Measurements on Al2O7SiSr2 (P-421m) find a formation enthalpy of -941.83 kcal/mol (298 K). Within r²SCAN, strontium gehlenite (Al₂O₇SiSr₂) is found to have a formation energy per atom of -3.30 eV atom⁻¹.

GeTi₃ (No. 221) was studied in r²SCAN, where its formation energy per atom equals -0.41 eV atom⁻¹.

Within r²SCAN, V2WCo (P4/mmm) is found to have a formation energy per atom of -0.06 eV atom⁻¹.

Cd₃GeO₅ (No. 129) was studied in r²SCAN, where its formation energy per atom equals -1.48 eV atom⁻¹.

CoTa₃ (No. 123) (nonmagnetic calculation) was studied in r²SCAN, where its formation energy per atom equals 0.02 eV atom⁻¹.

Within r²SCAN, CaCdHf₂O₆ (No. 148) is found to have a formation energy per atom of -3.19 eV atom⁻¹.

C₆F₂LiTa₆ (No. 51) was studied in r²SCAN, where its formation energy per atom equals -1.17 eV atom⁻¹.

B₃CrTi (No. 63) was studied in r²SCAN, where its formation energy per atom equals -0.79 eV atom⁻¹.

TaOs4Al3 (Im-3m) was studied in r²SCAN, where its formation energy per atom equals -0.52 eV atom⁻¹.

Within r²SCAN, ZrCuSiAs-type AsMnOSm (No. 129) is found to have a formation energy per atom of -2.15 eV atom⁻¹.

As measured, Al3Hf (I4/mmm) has a formation enthalpy of -148 kJ/mol (give or take 0.021, at 300 K, by direct drop calorimetry). D023 Al₃Hf was studied in r²SCAN, where its formation energy per atom equals -0.44 eV atom⁻¹.

BrLa₅P₄ (No. 87) was studied in r2SCAN+rVV10, where its formation energy per atom equals -1.86 eV atom⁻¹.

BCo₂Re₃Ta₃ (No. 189) was studied in r²SCAN, where its formation energy per atom equals -0.29 eV atom⁻¹.

B₁₂Os₂ReTi₈V (No. 47) was studied in GGA-PBEsol, where its formation energy per atom equals -0.96 eV atom⁻¹.

Within r²SCAN, InNb₃ (No. 123) is found to have a formation energy per atom of -0.09 eV atom⁻¹.

Ir5Zn2GaAl2 (P4/mmm) was studied in GGA-PBEsol, where its formation energy per atom equals -0.54 eV atom⁻¹.

Within r2SCAN+rVV10, Cd3TeS2 (Fdd2) is found to have a formation energy per atom of -0.67 eV atom⁻¹.

As measured, WC (P-6m2) has a formation enthalpy of -40.54 kJ/mol (298 K). Within r²SCAN, WC (I41md) is found to have a formation energy per atom of -0.16 eV atom⁻¹.

Within r2SCAN+rVV10, Cd₄F₄Pb₃Te₅ (No. 115) is found to have a formation energy per atom of -1.25 eV atom⁻¹.

Within GGA-PBEsol, FeTa₂ (No. 140) is found to have a formation energy per atom of -0.15 eV atom⁻¹.

BeGeN2 (P41212) was studied in r²SCAN, where its formation energy per atom equals -0.70 eV atom⁻¹.

Within r²SCAN, Fe6Be2H (Fm-3m) is found to have a formation energy per atom of -0.03 eV atom⁻¹.

Ba2PbTiO6 (Fm-3m) was studied in r²SCAN, where its formation energy per atom equals -2.66 eV atom⁻¹.

Within r²SCAN, B₃Lu (No. 65) is found to have a formation energy per atom of -0.40 eV atom⁻¹.

B₁₂BeN₂ (No. 15) was studied in r2SCAN+rVV10, where its formation energy per atom equals -0.52 eV atom⁻¹.

B₄Fe₃Mn₄ (No. 115) was studied in r²SCAN, where its formation energy per atom equals -0.30 eV atom⁻¹.

AuInTa₆ (No. 123) was studied in r²SCAN, where its formation energy per atom equals -0.02 eV atom⁻¹.

Within r²SCAN, O₁₉Zn₂₀ (No. 6) is found to have a formation energy per atom of -1.58 eV atom⁻¹.

C₃W₇ (No. 173) was studied in r²SCAN, where its formation energy per atom equals 0.01 eV atom⁻¹.

Within r²SCAN, Ta₂WZn (No. 225) is found to have a formation energy per atom of 0.06 eV atom⁻¹.

Ni₂Re₇Ti₉ (No. 162) was studied in r²SCAN, where its formation energy per atom equals -0.44 eV atom⁻¹.

Within r²SCAN, C₂NTa₆ (No. 60) is found to have a formation energy per atom of -0.79 eV atom⁻¹.